Calculated properties

Formula  Space group  Case  Theory  Volume per atom [A^3/atom]  experiment
Ca2CoO4  P21/c, #14  -  HSE  13.1  -
PdRu2O4  P2/m, #10  -  r²SCAN  13.5  -
Ca2MoCu  Pmma, #51  -  r²SCAN  27.4  -
ZrO2  C2/c, #15  -  r²SCAN  15.3  ZrO2 (P21/c): volume = 11.72 Å³/atom (diffraction)
Pd2O(SO4)  C2/m  -  r2SCAN+rVV10  12.4  -
BaTi18N18  Cmmm, #65  no spin  r²SCAN  10.8  -
Li3Mn(CO3)2(O2)  P-1, #2  -  r2SCAN+U  9.8  -
SiTe3  P21/c  -  r2SCAN+rVV10  33.2  -
Heusler Fe2VGe  -  -  GGA-PBEsol  11.4  -
V4MnNi10  Immm, #71  -  r²SCAN  11.1  -
CaGa2WTe6  P-31m, #162  -  r²SCAN  31.7  -
NaFeI4  I-4, #82  -  r2SCAN+U+rVV10  42.5  -